{"formula": "In₃GaAl₄O₁₂", "sg": "#146", "case": "pressure: 5 GPa", "xc": "DFT-PBEsol", "calculated minimum direct band gap [eV]": 2.844}
{"formula": "Ga2AlP3", "sg": "Cmc21", "case": "Cmc21 order with 56% unlike pairs", "xc": "RPBE", "remark": "doubtful: it includes the strain energy of another functional's geometry", "E_f [eV/atom]": -0.47}
{"formula": "TiFe₂Co₂Ni₇", "sg": "#115", "xc": "DFT-PBEsol", "average volume per atom [Å³ per atom]": 10.9}
{"formula": "Na₄Br₃Cl", "sg": "#221", "case": "(001) plane strained biaxially by +2%", "xc": "DFT-PBEsol", "reciprocal of the direction-averaged inverse hole effective mass [m0]": 1.036, "strain energy [meV atom⁻¹]": 2.172, "mean in-plane stress (negative in compression) [GPa]": 0.947}
{"formula": "Nb2SnC MAX phase", "sg": "P63/mmc", "xc": "DFT (r2SCAN)", "DOS near EF (about ±0.2 eV) [states/eV per atom]": 0.414, "Voigt–Reuss–Hill shear modulus [GPa]": 86.30, "E_VRH [GPa]": 221.6, "C11 [GPa]": 264.9, "C12 [GPa]": 99.45, "C13 [GPa]": 135.1, "expt.": "Young's modulus = 216 GPa"}
{"formula": "LiFeS₂O₈", "sg": "#12", "case": "(100) plane strained biaxially by +1.5%", "xc": "DFT-PBEsol", "remark": "doubtful", "calculated band gap [eV]": 0.73}
{"formula": "rocksalt GdN", "case": "pressure: 12 GPa", "xc": "SevenNet-l3i5 (machine-learned potential)", "remark": "without LO-TO splitting", "maximum zone-center phonon frequency (no LO-TO splitting) [cm⁻¹]": 263}
{"formula": "Pt", "xc": "DFT-PBEsol", "DOS near EF (about ±0.2 eV) [states/eV per atom]": 1.787, "mean Fermi speed [10⁵ m/s]": 4.305, "Voigt–Reuss–Hill shear modulus [GPa]": 67.88, "E_VRH [GPa]": 188.9, "C11 [GPa]": 360.1, "C12 [GPa]": 254.8, "expt.": "shear modulus = 64 GPa (approximate, sample dependent), Young's modulus = 168 GPa (isotropic), C11 = 346.7 GPa (fcc, 298 K), C12 = 251 GPa (cubic, single crystal, 298 K)"}
{"formula": "inverse Heusler Ti₂CoSi", "case": "(001) plane strained biaxially by -1%", "xc": "MACE-MPA-0 (machine-learned potential)", "strain energy [meV atom⁻¹]": 1.140, "mean in-plane stress (negative in compression) [GPa]": -1.312}
{"formula": "HfSiC₂", "sg": "#186", "case": "uniaxial [112̄0] strain of +3%", "xc": "DFT-PBEsol", "strain energy [meV atom⁻¹]": 7.359, "axial stress under uniaxial loading (tensile positive) [GPa]": 5.907}
{"formula": "HfZr₂NbO₈", "sg": "#115", "xc": "PET-OMAD-S (machine-learned potential)", "average volume per atom [Å³ per atom]": 10.8}
{"formula": "B2 WMo", "sg": "Pm-3m", "xc": "DFT (LDA)", "average volume per atom [Å³ per atom]": 15.2}